First-principles data

## rhombohedral SnZrMoSe₆ [R3]
rVV10 results
remark: without LO-TO splitting
highest zone-center phonon: 230 cm⁻¹

## rhombohedral TiSiC₂ [R3m], +0.5% uniaxial strain along [0001]
rSCAN results
energy relative to the unstrained cell: 0.296 meV/atom
uniaxial stress, positive in tension: 1.736 GPa

## Th2NBiO [P3m1]
r2SCAN results
formation energy: -2.21 eV per atom

## triclinic SnCu₂BeSeS₃ [P1]
PET-MAD-S 1.6 (machine-learned potential) results
volume: 19.1 Å³ per atom

## tetragonal SnSrSSe [P4/mmm]
MS2 results
volume: 27.5 Å³ per atom

## palmierite-type Nb₂Ba₃O₈ [R3̄m]
DD-RSH-CAM results
calculated smallest direct gap: 7.778 eV

## tetragonal PtIrScMg [P4mm]
r2SCAN results
lattice constant a: 3.237 Å
lattice constant c: 6.136 Å
density: 11.79 g/cm³
mean distance to the nearest neighbour: 2.740 Å

## trigonal Al₂TaTi₃N₂ [P3m1]
LDA results
density of states within about 0.2 eV of the Fermi level: 0.444 states/eV per atom

## orthorhombic PbO₂ [Pnnm]
PBEsol results
remark: without LO-TO splitting
highest zone-center phonon: 614 cm⁻¹
experiment: PbO2 (P42/mnm): highest zone-centre phonon 653 cm⁻¹ (Raman)

## orthorhombic Ta₃HfSi₂ [Fmm2]
PET-OMat-S (machine-learned potential) results
bulk modulus: 187 GPa

## rhombohedral ordered Ti₀.₂Hf₀.₈ [R3̄m]
PBEsol+SOC results
remark: doubtful
magnetic moment: 0.00 μB per atom

## monoclinic Ga₃In₃SSe₅ [Cm], +1.5% biaxial strain in the (001) plane, other dimensions held
r²SCAN+D3(BJ) results
energy relative to the unstrained cell: 2.338 meV/atom
mean in-plane stress, positive in tension: 0.896 GPa